| Compound | Space group | System | measured | Method | Remark | Result |
|---|---|---|---|---|---|---|
| In2GaAlAs2P2 | P1, No. 1 | neutral missing phosphorus atom (VP) (next to 1 Al, 2 Ga and 1 In), supercell of 32 atoms | - | PBEsol | - | mean outward shift of the defect site's first shell of neighbours -0.092 Å; largest shift of a host atom 0.828 Å |
| ordered InSe0.5S0.5 | - | arsenic replacing selenium (AsSe) in a sheet, 1 in every 8 substituted | - | WC | - | electron affinity 5.53 eV |
| B2 CsI(110) slab | - | film 13.2 angstroms in thickness | bulk CsI (Pm-3m): band gap 6.2 eV | PBE | - | calculated smallest direct gap 3.356 eV |
| beta-Si3N4 | - | aluminum replacing silicon (AlSi), 1 in every 12 substituted | - | PBEsol | - | lattice constant a 7.671 Å; lattice constant c 2.924 Å; mean distance from the doped site to its 4 nearest neighbours 1.833 Å; change in volume per atom 1.611 % |
| Al4Ga2As3I3 | Cm, No. 8 | - | - | LDA | - | density of states within about 0.4 eV of the Fermi level 0.249 states/eV per atom |
| Pb3S2Se | I4/mmm | (110) surface, 9.0 Å film | - | PBEsol | - | electron affinity 3.62 eV |
| Mo3Se4 | R-3m, No. 166 | - | Mo3Se4 (R-3): volume 21.06 Å³/atom (diffraction) | PBE+D3(BJ) | - | volume 17.6 Å³ per atom |
| NbAs(100) slab | I4_1md, No. 109 | film 3.4 angstroms in thickness | bulk NbAs (I41md): band gap 0 eV (metallic, no gap) | HSE06 | - | calculated band gap 0.17 eV |
| MgAl3 | Cmmm | neutral Mg vacancy, 32-atom cell | - | PBE | - | density of states within about 0.4 eV of the Fermi level 0.375 states/eV per atom |
| CdGa4As4Se(11-20) slab | R3m, No. 160 | film 6.2 angstroms in thickness | - | MACE-MPA-0 (machine-learned potential) | - | surface energy 0.49 J/m² |
| BN | Fmm2, No. 42 | 2D slab, 2 monolayers | - | r2SCAN | - | ionization energy 5.97 eV |
| GaAlAsSb | Pm, No. 6 | germanium replacing gallium (GeGa) (site 2 of 2), 12.5% Ge doping | - | PBE+D3(BJ) | - | calculated gap between filled and empty levels 0.000 eV |
| AgCuAl2O4(11-20) slab | P-6m2, No. 187 | film 4.4 angstroms in thickness | - | PBE | - | ionization energy 4.59 eV |
| PtAg | P-6m2, No. 187 | nickel replacing platinum (NiPt), 5.56% Ni doping | - | PBE | - | lattice constant a 2.797 Å; lattice constant c 4.822 Å; mean distance from the doped site to its 12 nearest neighbours 2.820 Å; change in volume per atom -0.765 % |
| AlB2-type MoB2(11-20) slab | - | film 7.5 angstroms in thickness | - | vdW-DF-cx | - | density of states within about 0.2 eV of the Fermi level 0.681 states/eV per atom |
| B2 TiRu | Pm-3m | - | formation enthalpy -0.798 eV per atom (by calorimetry) | LDA | doubtful: it includes the strain energy of another functional's geometry | formation energy -0.72 eV per atom |